Computed values

[PET-OMat-S (machine-learned potential)] GeSi₂O₆ (C2, monoclinic), -1.5% biaxial strain in the (100) plane: energy relative to the unstrained structure = 1.725 meV atom⁻¹, average in-plane normal stress (+ tensile, − compressive) = -1.369 GPa
[DFT (PBE)] Na₂Li₂TeSe (R3m, rhombohedral): single-crystal elastic constant C13 = 18.36 GPa, single-crystal elastic constant C33 = 39.35 GPa, single-crystal elastic constant C44 = 12.69 GPa
[PBE+D3] In (I4/mmm): N(E) within ~0.2 eV of EF = 0.452 states/eV per atom, average Fermi velocity = 14.74 10⁵ m/s
[DFT (PBEsol)] Mn₃GaN (Pm3̄m, cubic): N(E) within ~0.2 eV of EF = 0.689 states/eV per atom, electron spin polarization in an energy window around EF = -29.53 %, maximum local spin moment = 0.995 μ_B; vs observed: ordered moment 2.34 μB (cubic, for Mn, 4.2 K)
[DFT (PBE)] Sc3GaO6 (R3) (remark: doubtful): mh* (harmonic average over directions) = 1.287 m0
[DFT (PBEsol)] Ba₂ZrTiSe₆ (P3̄m1, trigonal): lattice parameter a = 7.017 Å, lattice parameter c = 6.118 Å, crystal density = 5.649 g/cm³, mean nearest-neighbour distance = 2.763 Å, shortest Zr–neighbor distance in the first coordination shell = 2.651 Å, longest Zr bond length in the first coordination shell = 2.651 Å
[PET-OMat-S (machine-learned potential)] YGaN₂ (P3m1, trigonal): formation enthalpy = -0.88 eV/atom
[HSE06+D3(BJ)] RbAgCl2 (P-3m1): theoretical electronic band gap = 4.09 eV
[PET-OMat-S (machine-learned potential)] Mn3Pd3AsP2 (P-6): cell volume per atom = 14.7 Å³ per atom
[PBE0@PBE] MgSiO₃ (R3c, rhombohedral): theoretical lowest direct bandgap = 7.799 eV; vs observed: MgSiO3 (enstatite, Pbca): band gap 8.8 eV (300 K, normal-incidence specular reflectance)
[GFN1-xTB (tight binding)] ZrS₂ (Fm3̄m, cubic): cell volume per atom = 20.4 Å³ per atom
[DFT (PBEsol)] WP (P6̄m2, hexagonal), -1.5% biaxial strain in the (0001) plane: strain perpendicular to the (0001) plane = 1.041 %
[PET-OMat-S (machine-learned potential)] VNiSi₄ (R3̄m, rhombohedral): cell volume per atom = 14.2 Å³ per atom
[MACE-MPA-0 (machine-learned potential)] hcp Pt (P63/mmc): E − E_fcc = 69.02 meV atom⁻¹
[DFT (PBEsol)] SrFeO₂ (P4/mmm, tetragonal): cell volume per atom = 13.3 Å³ per atom; vs observed: volume 13.84 Å³/atom (diffraction)
[PBE+D3(BJ)] Hf₂ZrSe₃Te₃ (P3m1, trigonal), +1% biaxial strain in the (0001) plane: cell volume per atom = 27.0 Å³ per atom